We ran PBEsol+D3(BJ) on wurtzite aluminum nitride (101̄0) in P6₃mc (8.1 Å film) and found that its ionization energy is 5.70 eV. Measurements on AlN (P63mc) find an ionisation energy of 9.5 eV (air-exposed epitaxial film, unchanged after sputter and anneal, synchrotron ARUPS).
We ran GGA-PBEsol on NiAs-type CrSb in P63/mmc (remark: doubtful: it includes the strain energy of another functional's geometry) and found that its formation energy is 0.17 eV atom⁻¹. As measured, it has a formation enthalpy of -5.999 kJ/mol (powder, 298 K, high-temperature direct synthesis calorimetry).
We ran GGA-PBE on B3 aluminum antimonide and found that its computed energy gap is 1.24 eV. In the lab, it shows a band gap of 1.6 eV.
When monoclinic lithium metazirconate (010) in C2/c (13.6 Å film) is calculated with HSE06@PBE, the ionization energy is 6.64 eV.
We ran GGA-PBE on Sn₃PbF₈ in Pm3̄m (remark: doubtful: it includes the strain energy of another functional's geometry) and found that its PbF₂–SnF₂ mixing energy (Fm3̄m endmembers as reference) is 0.429 meV per atom.
We ran r²SCAN+rVV10 on the neutral Te vacancy (VTe) (site 1 of 2) in Ge₄SSeTe₂ in Pm (32-atom cell, from the pure elements) (remark: doubtful: it includes the strain energy of another functional's geometry) and found that its defect formation enthalpy ΔHf is 2.33 eV.
When a neutral Hf-on-Zr antisite in Hf3Zr2N5 in C2/m (30-atom cell) is calculated with vdW-DF-cx, the electronic DOS in a window of about ±0.4 eV centered on the Fermi energy is 0.306 states/eV per atom.
We ran PET-MAD-S 1.6 (machine-learned potential) on TaNb₃N₄ in Imm2 (remark: without LO-TO splitting) and found that its highest Γ-point phonon frequency is 667 cm-1.
When Al₂AsP in P4̄m2 is calculated with LAK, the Γ-point frequency of the computational cell's topmost phonon branch is 420.8 cm-1 and the AlP–AlAs mixing energy (F4̄3m endmembers as reference) is 9.943 meV per atom.
When CuRu3 in Pm-3m is calculated with BLYP, the net magnetic moment μ is 0.38 μB/atom.
We ran r²SCAN+SOC on HfPdBi (110) in I4mm (9.6 Å film) (remark: doubtful: it includes the strain energy of another functional's geometry) and found that its surface energy γ is 0.99 J/m^2.
We ran HSEsol on the neutral Ge vacancy (VGe) (site 2 of 3) in Ge₃Si₃N₈ in Pm (28-atom cell) and found that its computed largest gap near EF is 2.267 eV, its computed energy separation between the highest filled and lowest empty states is 0.784 eV, its net spin magnetization integrated over the cell is 4 μ_B and its largest local spin magnetic moment μ_spin is 0.730 μ_B.